{"compound": "TiMn2", "space_group": "P6_3/mmc", "method": "PBEsol", "density of states within about 0.4 eV of the Fermi energy [states/eV per atom]": 1.289}
{"compound": "BiSe", "space_group": "Fm-3m", "method": "PBE+D3(BJ)", "calculated band gap [eV]": 0.0}
{"compound": "PtMn3", "space_group": "Pm-3m", "method": "PBE", "remark": "not the ground state; doubtful", "mean Fermi speed [10⁵ m/s]": 3.622}
{"compound": "4H-germanium", "space_group": "P6_3/mmc", "system": "(0001)-plane biaxial strain: +1%", "experimental value": "unstrained Ge (Fd-3m): volume 22.64 Å³/atom (298 K, diffraction)", "method": "PW91", "atomic volume [Å3/atom]": 25}